Within PET-OMAD-S (machine-learned potential), Al4Ir5W (P4/mmm, #123) is found to have a C44 of 155.4 GPa, a polycrystalline Poisson's ratio ν (Hill average) of 0.283, a longitudinal acoustic velocity (polycrystalline average) of 5.208 km s⁻¹, a speed of sound (shear waves, polycrystal) of 2.864 km s⁻¹ and a Debye temperature (elastic) of 397.8 K.

Within r²SCAN+rVV10, GeRuSc (P-62m, #189) is found to have a near-Fermi-level density of states (DOS, window half-width ≈ 0.2 eV) of 0.274 states/eV per atom.

CuZn3 (Pmmm, #47) was studied in DFT-PBEsol, where its V/N equals 13.1 Å³ per atom.

Experiment gives Ir3Ti (Pm-3m) at ambient pressure a volume of 14.36 Å³/atom (diffraction). Cu3Au-type Ir3Ti (at 2 GPa) was studied in rSCAN, where its V/N equals 14.3 Å³ per atom.

Within DFT-HSE06, AlAsIn3P2Sb (P1, #1) is found to have an average distance d_avg from Al to the 4 nearest atoms of 2.479 Å.

Cu2SiSe3 (Cc) was studied in RS-DDH, where its calculated lowest direct bandgap equals 1.249 eV.

Pb2SSeSn2Te2 (Cm, #8) was studied in DFT-HSE06, where its V/N equals 30.7 Å³ per atom.

MgSiO3 post-perovskite (Cmcm) (+2% uniaxial strain along [010], other dimensions held) was studied in r²SCAN+D4, where its strain-induced change in total energy equals 4.358 meV/atom and its applied uniaxial stress (σ > 0 for tension) equals 8.543 GPa.

When unstrained CN (Pbca) is measured, the highest zone-centre phonon is 2340 cm⁻¹ (20 K, Raman spectroscopy). CN (Pnnm, #58) (+1% uniaxial strain along [010], other dimensions held) was studied in optB88-vdW (remark: without LO-TO splitting), where its highest optical phonon frequency at Γ equals 1297 1/cm.

Within DFT-HSE06, Mo3Nb2Ta (Cmmm, #65) is found to have a ΔH_f of -0.09 eV/atom.

Within MACE-MPA-0 (machine-learned potential), BaLiBSe3 (C2/m) (at 6 GPa) is found to have a lowest zone-centre optic mode frequency (negative when imaginary) of 27.84 1/cm.

Within DFT (LDA), AuNi2Zn (Cmmm, #65) is found to have a ΔH_f of -0.11 eV/atom.

Within SOGGA, PuCl3 (P63/m) (+4.5% biaxial strain in the (0001) plane, other dimensions held) is found to have a net magnetization of 1.25 μ_B/atom.

MoS2Te2Ti (P-6m2, #187) was studied in rVV10, where its ΔH_f equals -0.73 eV/atom.

w-boron nitride (+1.5% shear strain between [11-20] and [1-100]) was studied in DFT-PBEsol, where its lowest zone-centre optic mode frequency (negative when imaginary) equals 467.8 1/cm.

Within SOGGA, BeHg3STe3 (R3m, #160) (remark: doubtful) is found to have a CBM effective mass of 0.05 m_e.

Within PET-OMAD-S (machine-learned potential), BaBiBrMg (R-3m, #166) is found to have a ΔH_f of -1.26 eV/atom.

Within LDA (VWN), W2Co3Cu (R-3m) is found to have a net magnetization of 0.00 μ_B/atom.

In experiments on unstrained ZnGeAs2 (chalcopyrite, I-42d), a = 5.672, c = 11.153 Å (298 K) and the density is 5.325 g/cm³ (298 K, X-ray). chalcopyrite zinc germanium diarsenide (+2.4% biaxial strain in the (001) plane) was studied in DFT-r2SCAN, where its unit-cell parameter a equals 5.809 Å, its c equals 10.95 Å, its crystal density equals 5.174 g cm⁻³, its mean distance to the closest neighbouring atom equals 2.463 Å, its minimum distance from Ge to its nearest neighbors equals 2.458 Å and its first-shell Ge bond distance (max.) equals 2.458 Å.

Experiment gives unstrained MnAlGe (P4/nmm) a band gap of 0 eV (metallic, no gap). Within HSE12, C38-type manganese aluminum germanide (+2% biaxial strain in the (110) plane, other dimensions held) is found to have a calculated energy gap of 0.00 eV.

Within DFT-PBEsol, Cu4IrMg2Pt (I4/mmm, #139) is found to have a near-Fermi-level density of states (DOS, window half-width ≈ 0.2 eV) of 0.333 states/eV per atom, an arithmetic mean of the Voigt and Reuss shear moduli of 69.11 GPa, a Hill Young's modulus E_H of 180.7 GPa, a C11 of 252.0 GPa, a C12 of 80.84 GPa and a C13 of 132.5 GPa.

L12 AlCu3 (Pm-3m, #221) was studied in rSCAN, where its near-Fermi-level density of states (DOS, window half-width ≈ 0.2 eV) equals 0.283 states/eV per atom and its mean Fermi speed equals 11.11 10⁵ m/s.

Within rVV10, FeGa2O4 (P-3m1, #164) is found to have a V/N of 11.8 Å³ per atom.

AgPbBr3 (Pm) (+1.2% biaxial strain in the (001) plane) was studied in DFT-HSE06, where its calculated energy gap equals 3.31 eV.

IrMg2Si2 (P4/mbm, #127) was studied in DFT-r2SCAN, where its V/N equals 16.1 Å³ per atom.

Within DFT-r2SCAN, Bi2SnZn (I-42d, #122) (-0.75% uniaxial strain along [001]) (remark: without LO-TO splitting) is found to have a highest optical phonon frequency at Γ of 170 1/cm.

Within HISS+SOC, AlGeP (P3m1, #156) is found to have a calculated energy gap of 1.44 eV.

Within DFT-PBEsol, WSnS2Te2 (C2) is found to have a reciprocal of the direction-averaged inverse hole effective mass of 0.310 m_e.

TlSiS3 (P-31m) was studied in r²SCAN+D3(BJ), where its V/N equals 22.7 Å³ per atom.

Within AK13, Ag2MgS4Si (I-4, #82) is found to have a calculated energy gap of 3.33 eV.

AlN5Sc2Y2 (R3m, #160) was studied in DFT-PBEsol, where its lowest zone-centre optic mode frequency (negative when imaginary) equals 103.5 1/cm.

Experiment gives unstrained V2O5 (Pmmn) a smallest direct gap of 2.3 eV (powder, diffuse reflectance). divanadium pentoxide (P-1, #2) (+2% uniaxial strain along [100]) was studied in vdW-DF-cx, where its calculated lowest direct bandgap equals 1.909 eV.